Formula  Symmetry  Case  Functional  Remark  Result  observed
cubic V<sub>2</sub>MoRu  Fm-3m  under 4.5 GPa pressure  SCAN  -  atomic volume 13.5 Å³/atom  -
orthorhombic MoHfO<sub>4</sub>  Cmmm  under 8 GPa pressure  GGA-PBEsol  -  unit-cell edge length a 6.585 Å; b lattice parameter 6.587 Å; c 3.176 Å; ρ<sub>calc</sub> 8.159 g/cm³; avg. NN distance r<sub>NN</sub> 2.006 Å; ⟨d<sub>NN</sub>⟩ (Mo site, 6-fold coordination) 2.003 Å  -
rhombohedral SnSi<sub>3</sub>  R3m  uniaxially strained by +1.5% along [0001]  RPBE  -  elastic strain energy 2.421 meV per atom; uniaxial stress σ (positive in tension) 2.002 GPa  -
monoclinic Ge<sub>4</sub>WSnO<sub>8</sub>  P2/m  -  GGA-PBEsol  -  atomic volume 13.6 Å³/atom  -
tetragonal copper aluminum oxide (CuAlO<sub>2</sub>)  I4mm  under 8 GPa pressure  rev-vdW-DF2+U  -  average DOS within approximately ±0.2 eV of the Fermi level 0.182 states/eV per atom; mean magnitude of the group velocity on the Fermi surface 3.155 10⁵ m/s  -
trigonal Ga<sub>2</sub>AlN<sub>2</sub>Sb  P3m1  -  SevenNet-0 (machine-learned potential)  doubtful: the cell is unstable against strain in DFT  shear modulus (VRH average) 20.34 GPa; E<sub>Hill</sub> 54.96 GPa; C11 160.3 GPa; C12 78.41 GPa; C13 14.28 GPa; C33 80.25 GPa  -
alpha-NaH<sub>2</sub>N  Fddd  +4.5% strain along [001], no Poisson relaxation  GGA-PBEsol  -  conduction-band effective mass 0.44 m_e  -
Ba5In4S7Te4  Imm2  -1% biaxial strain in the (001) plane  GGA-PBEsol  -  unit-cell edge length a 4.314 Å; b lattice parameter 38.32 Å; c 7.356 Å; ρ<sub>calc</sub> 5.137 g/cm³; avg. NN distance r<sub>NN</sub> 2.692 Å; shortest In–X distance (X in the first shell) 2.431 Å  Ba5In4S7Te4 (Imm2): a = 4.376, b = 39.11, c = 7.345 Å (293 K, diffraction, on the paper's own axes)
tetragonal CSi<sub>7</sub>  P-4m2  -  GGA-PBE  -  average DOS within approximately ±0.2 eV of the Fermi level 0.039 states/eV per atom  -
orthorhombic SrTiPt<sub>2</sub>Ga<sub>2</sub>  Imm2  -  PET-OMAD-S (machine-learned potential)  -  shear modulus (VRH average) 36.46 GPa; E<sub>Hill</sub> 96.98 GPa; Hill-averaged Poisson ratio 0.330; longitudinal wave velocity of the polycrystalline aggregate 3.855 km s⁻¹; isotropic aggregate V<sub>S</sub> 1.942 km s⁻¹; Debye temperature derived from elastic moduli 242.8 K  -
tetragonal Ca<sub>2</sub>AlTaO<sub>6</sub>  I4/m  under 12 GPa pressure  LDA  -  ΔV/V -5.268 %  -
SnGeO<sub>4</sub>  -  freestanding sheet, uniaxial strain ε<sub>xx</sub> = -1.6%, x ∥ shortest lattice vector  rSCAN  -  EA 5.32 eV  -